Computed values

1. BaW16O42(P2O7)2 (space group C2/m): r²SCAN+U reflectance (λ = 450 nm) 9 %, reflectance (λ = 550 nm) 4 %, reflectance (λ = 633 nm) 29 %, reflectance (λ = 650 nm) 30 %
2. C15H19ClO3 (space group P-1): r²SCAN+rVV10 B0 9 GPa
3. tetragonal HoIr2Si2 (space group I4/mmm): r2SCAN real part of the dielectric function at 633 nm 2.7, Im(ε) at 633 nm 15
4. trigonal BaCa2MgSi2O8 (space group P-3m1): r2SCAN volume 12.4 Å³/atom; vs observed: BaCa2MgSi2O8 (P-3): volume = 12.38 Å³/atom (diffraction)